Calculated properties

Q: What does r2SCAN+U+rVV10 give for Ca2PN3 [Cmce]?
A: The computed bandgap is 3.09 eV.

Task: estimate the DD-r2SCANH result for α-PbO2-type MgH2.
Answer: computed bandgap 6.01 eV

Task: estimate the DFT (r2SCAN) result for Ti2ZnGe3 [Amm2].
Answer: computed bandgap 0.00 eV

Task: estimate the hybrid DFT (HSE06) result for BaSb2O(BO3)2 [Pnma].
Answer: computed bandgap 4.24 eV

Task: estimate the hybrid DFT (HSE06) result for BaTe3O8 [C2/c, no. 15].
Answer: computed bandgap 4.22 eV

Q: What does DD-RSH-CAM with spin-orbit coupling give for GaAlSb2 [R3m]?
A: The computed bandgap is 0.88 eV.

Task: estimate the hybrid DFT (HSE06) result for Na3LaO3 [Pm-3m, no. 221].
Answer: computed bandgap 2.32 eV

Q: What does r2SCAN+rVV10 give for LaIr3 [R-3m, no. 166]?
A: The computed bandgap is 0.00 eV.
When LaIr3 (R-3m) is measured, the band gap is 0 eV (a metal, no gap).

Q: What does DD-RSH-CAM with spin-orbit coupling give for CuAl2AsSe2 [I-4m2]?
A: The computed bandgap is 2.26 eV.

Q: What does DD-r2SCANH with spin-orbit coupling give for Ba3Hf2O7 [I4/mmm]?
A: The computed bandgap is 6.14 eV.

Task: estimate the HSE06 with spin-orbit coupling result for BiCuP2Se6 [R-3, no. 148].
Answer: computed bandgap 1.62 eV
When BiCuP2Se6 (P-31c) is measured, the band gap is 1.2 eV (powder, 295 K, diffuse reflectance).

Task: estimate the an optimally tuned hybrid with spin-orbit coupling result for Sc2Zr5O13 [R3, no. 146].
Answer: computed bandgap 5.96 eV

Q: What does hybrid DFT (HSE06) give for NaHgBr3 [Pnma, no. 62]?
A: The computed bandgap is 3.26 eV.

Task: estimate the DFT (r2SCAN) result for KLiTiF6 [P312, no. 149].
Answer: computed bandgap 5.64 eV

Q: What does hybrid DFT (HSE06) give for K2SnS3 [P-1, no. 2]?
A: The computed bandgap is 3.37 eV.

Q: What does hybrid DFT (HSE06) give for GaAlO3 [R-3, no. 148]?
A: The computed bandgap is 6.04 eV.
In experiments on GaAlO3 (alloy, R-3c), the band gap is 6.45 eV (film, XPS energy-loss onset).

Task: estimate the DD-RSH-CAM with spin-orbit coupling result for Cs2Te3 [Cmc21].
Answer: computed bandgap 1.36 eV

Task: estimate the DFT (r2SCAN) result for pyrochlore Bi2Sn2O7.
Answer: computed bandgap 3.14 eV
In experiments on Bi2Sn2O7 (phase not stated), the optical gap is 2.75 eV (Tauc plot, hydrothermal powder, UV-vis diffuse reflectance).

Task: estimate the hybrid DFT (HSE06) result for Na3BiO4 [P2/c].
Answer: computed bandgap 2.59 eV
In the lab, it shows a band gap of 2.61 eV (monoclinic, powder).

Task: estimate the hybrid DFT (HSE06) result for Ba3AlO5 [Pnma, no. 62].
Answer: computed bandgap 1.79 eV

Q: What does r2SCANh give for YMoO3 [Pnma, no. 62]?
A: The computed bandgap is 2.53 eV.

Task: estimate the r2SCAN+U+rVV10 result for CrI3 [P63/mcm, no. 193].
Answer: computed bandgap 1.08 eV
Measurements on CrI3 (phase not stated) find a band gap of 1.2 eV (bulk, approximate).

Task: estimate the r2SCAN+rVV10 result for Na2H4TeO6 [C2/c, no. 15].
Answer: computed bandgap 3.70 eV

Task: estimate the hybrid DFT (HSE06) result for BaAgBiSe3 [Cmcm].
Answer: computed bandgap 1.84 eV

Q: What does hybrid DFT (HSE06) give for α-CF4 [C2/c, no. 15]?
A: The computed bandgap is 11.73 eV.

Task: estimate the hybrid DFT (HSE06) result for monoclinic Gd2O3.
Answer: computed bandgap 5.29 eV
Experiment gives it an optical gap of 5.1 eV (roughly, at an unstated temperature, by electron energy-loss spectroscopy, on a thinned polycrystal).

Task: estimate the hybrid DFT (HSE06) result for orthorhombic DyAlO3 (remark: 4f levels left out).
Answer: computed bandgap 7.46 eV

Q: What does r2SCANh give for HgCdTeSe [R3m, no. 160]?
A: The computed bandgap is 0.45 eV.

Q: What does DFT (r2SCAN) give for Hf3MnIr2 [P-3m1, no. 164]?
A: The computed bandgap is 0.00 eV.

Q: What does DFT (r2SCAN) give for Sr2Cu2ZrSe5 [C2/m, no. 12]?
A: The computed bandgap is 0.16 eV.

Task: estimate the hybrid DFT (HSE06) result for Hg3SeS2 [Cc, no. 9].
Answer: computed bandgap 0.15 eV

Task: estimate the GW (G0W0@r2SCAN) result for Mg5Te4S [I-4m2, no. 119] (start: r²SCAN).
Answer: computed bandgap 3.93 eV